First-principles data

tetragonal Si3C2Ge (100) [I-4m2], 8.2 Å slab by r²SCAN → work function 4.57 eV
monoclinic Ni2GeSi (010) [P21/m], 6.8 Å slab by PBE → work function 4.61 eV
rhombohedral C [R-3m], 2D sheet, 2-layer-thick film by PBE → work function 4.45 eV; vs measured: C (graphene, P63/mmc): work function 4.6 eV (monolayer)
B82-Zr2Al [P63/mmc], (11-20) surface, 7.3 Å film by PBE → work function 3.76 eV
cubic Mg2ZnPd (110) [Fm-3m], 11.4 Å slab by r²SCAN → work function 4.06 eV
Pd (001), 9.7 Å slab by rVV10 → work function 5.39 eV; vs measured: Pd (Fm-3m): work function 5.22 eV (polycrystal, photoelectric effect)
TaAs, (100)-oriented film, roughly 9 angstroms thick by PBE → work function 4.72 eV
tetragonal MnSn2 (101) [I4/mcm], 4.1 Å slab by r²SCAN → work function 4.24 eV